First-principles data

Tl4Ta2S11 (P-1); r2SCAN; lattice constant c 13.342 Å; cell angle α 72.22 degrees; cell angle β 89.09 degrees; cell angle γ 85.26 degrees
livingstonite HgSb4S8; r²SCAN+rVV10, corrected for spin-orbit coupling; theoretical least direct gap 1.37 eV
Pd3Pb (Pm-3m); r²SCANh; energy of formation -0.39 eV per atom [experiment: formation enthalpy = -118 kJ/mol (give or take 0.032, by direct synthesis calorimetry)]
rutile osmium dioxide; r²SCAN+D3; spin moment of Os 0.00 μB
Pd2In3 (P-3m1); B3LYP; energy of formation -0.57 eV per atom [experiment: formation enthalpy = -285 kJ/mol (300 K, high-temperature direct drop calorimetry)]
Zr2Ga (I4/mcm); PBE0; lattice constant a 6.709 Å; lattice constant c 5.420 Å [experiment: a = 6.712, c = 5.443 Å (CuAl2 type)]
γ'-molybdenum monocarbide; HSE06+D3; energy of formation 0.10 eV per atom [experiment: MoC (phase not stated): formation enthalpy = -8.368 kJ/mol, or -0.04336 eV/atom (298 K)]
cesium manganese tribromide (P63/mmc); PBE; volume 34.6 Å³ per atom [experiment: volume = 32.76 Å³/atom (diffraction)]
Y2C electride (R-3m); r²SCAN0; net moment 0.00 μB per atom
hexagonal Mn3Ge (P63/mmc); r²SCAN+rVV10; cohesive energy 3.75 eV per atom
red bronze KMo3O9; AM05; theoretical band gap 0.74 eV
BaCu2GeS4 (P3121); PBE0; theoretical least direct gap 3.17 eV [experiment: band gap = 2.47 eV (powder)]
gadolinium gallium garnet (Gd3Ga5O12); vdW-DF3-opt2; isotropic shear modulus 79.7 GPa; isotropic Young's modulus 205 GPa; isotropic Poisson's ratio 0.288; elastic constant C11 263 GPa; elastic constant C12 111 GPa; elastic constant C13 111 GPa [experiment: shear modulus = 88.25 GPa (garnet, single crystal, 298 K, Hill average of single-crystal constants, adiabatic, ultrasonic pulse), Young's modulus = 225 GPa (garnet, single crystal), Poisson's ratio = 0.281 (garnet, 298 K, Hill average of single-crystal stiffnesses), C11 = 287.03 GPa (garnet, single crystal, 293 K), C12 = 114.9 GPa (garnet, single crystal, 293 K)]
antifluorite magnesium stannide; PBEsol; volume 25.6 Å³ per atom [experiment: volume = 25.73 Å³/atom (diffraction)]
Heusler Pd2ZrAl (Fm-3m); r²SCAN+D3; volume 16.3 Å³ per atom
La4Cu6MnS10 (P-1); r2SCAN; net moment 0.24 μB per atom